Calculated properties

1. Co2NiCuAl4 intermetallic in No. 99, substitutional Rh impurity at the Co site (Rh_Co) (site 2 of 2), substituted fraction x = 1/8: r²SCAN density of states within about 0.4 eV of the Fermi level 0.318 states/eV per atom, spin polarisation near the Fermi level 22.28 %, net spin moment of the cell 2.405 μB, largest spin moment on one atom 0.646 μB
2. V2MoAl in P42/mmc, Ta substituting for Mo, 1 in 8: r²SCAN+rVV10 density of states within about 0.4 eV of the Fermi level 1.141 states/eV per atom
3. Ti2VC2 (titanium vanadium carbide) in No. 12, (001) slab, film thickness 11.0 Å: r²SCAN surface energy 2.6 J/m2
4. Ca2WO5 (calcium tungsten oxide) in No. 5, (001) slab, film thickness 21.5 Å: BEEF-vdW calculated band gap 3.6 eV
5. Sc2Ni6Si in C2/m: HSE06 calculated band gap 0.0 eV
6. NiSiO3 in No. 15: r²SCAN+rVV10 (remark: doubtful) mean electron mass 7.73 m_e
7. FeCoNi4 in Pmm2, (110) surface, 6.0 Å film: GGA-PBEsol work function 5.1 eV
8. Sc6IrSe2 (scandium iridium selenide) in No. 189: BEEF-vdW volume 20 Å³/atom
9. Mo6SnSe8 (molybdenum tin selenide) in No. 148, substitutional Sb impurity at the Sn site (Sb_Sn), substituted fraction x = 1/4: r²SCAN+SOC density of states within about 0.4 eV of the Fermi level 0.418 states/eV per atom
10. Mg4PdAg2Sn intermetallic in No. 12: GGA-PBEsol volume 18 Å³/atom
11. A15 Mo3Pt in No. 223, substitutional Ni impurity at the Pt site (Ni_Pt), substituted fraction x = 1/8: r²SCAN substitution energy 0.6 eV
12. NaErO2 (sodium erbium oxide) in No. 166: GGA-PBEsol lattice constant a 3.368 Å, lattice constant c 16.43 Å, density 6.860 g/cm³, mean distance to the nearest neighbour 2.323 Å, mean distance from Er to its 6 nearest neighbours 2.262 Å; vs observed: a = 3.384, c = 16.595 Å (diffraction)
13. PbCd5S2Se4 in No. 8, neutral Cd monovacancy (V_Cd) (site 2 of 5), 36-site supercell: GAM calculated widest gap near the Fermi level 1.220 eV, calculated gap between filled and empty levels 1.220 eV
14. Fe2IrRh6 intermetallic in No. 12, (001) slab, film thickness 12.9 Å: HSE06 density of states within about 0.2 eV of the Fermi level 0.666 states/eV per atom, spin polarisation near the Fermi level -0.58 %, largest spin moment on one atom 3.652 μB
15. HfTiV2O8 in Cmmm: r²SCAN energy of formation -3.0 eV/atom
16. Co2PtNi2Al5 in P4/mmm: vdW-DF2 density of states within about 0.2 eV of the Fermi level 0.455 states/eV per atom